Task: estimate the DFT (r2SCAN) result for orthorhombic AgAlS2 (silver thioaluminate) (space group Aem2).
Answer: calculated band gap 1.20 eV
Experiment gives AgAlS2 (I-42d) a band gap of 3.13 eV (single crystal, room-temperature gap).

Task: estimate the DFT (r2SCAN) result for tetragonal YbMn2Ge2 (space group I4/mmm) ((001)-plane biaxial strain: -0.8%) (remark: not the ground state; 4f moments left out).
Answer: spin polarisation near the Fermi level 1.70 %, largest spin moment on one atom 3.818 μB, energy relative to the unstrained cell 1.137 meV/atom and mean in-plane stress, positive in tension -1.090 GPa
When unstrained YbMn2Ge2 (I4/mmm) is measured, the ordered moment is 3.03 μB (powder, for Mn, 10 K, neutron diffraction).

Task: estimate the DFT (r2SCAN) result for triclinic ordered MgTe0.25Se0.25S2.5 (space group P-1) (at a pressure of 1 GPa).
Answer: density of states within about 0.4 eV of the Fermi level 0.212 states/eV per atom

Task: estimate the DFT (r2SCAN) result for LuCo3CuC (space group P6/mmm).
Answer: volume 11.7 Å³ per atom

Q: What does WC give for orthorhombic LuGaO3 (space group Imma) (remark: doubtful)?
A: The hole mass (harmonic mean over directions) is 1.504 m_e.

Task: estimate the rev-vdW-DF2 result for hexagonal HgO (mercury monoxide) (space group P63mc) (remark: doubtful).
Answer: density 10.07 g/cm³
In experiments on HgO (montroydite, orthorhombic, Pnma), the density is 11.22 g/cm³.

Task: estimate the hybrid DFT (HSE06) result for zircon-type LuVO4 (space group I41/amd).
Answer: lattice constant a 7.053 Å, lattice constant c 6.224 Å, density 6.219 g/cm³, mean distance to the nearest neighbour 1.793 Å, shortest distance from O to its first shell of neighbours 1.698 Å and longest distance from O to its first shell of neighbours 1.698 Å
Experimentally, it has a = 7.026, c = 6.231 Å (zircon) and a density of 6.266 g/cm³ (zircon-type, single crystal, 296 K, X-ray density, single-crystal X-ray diffraction).

Task: estimate the rev-vdW-DF2 result for tetragonal SiSe2 (silicon(IV) selenide) (space group I-42d).
Answer: bulk modulus 26 GPa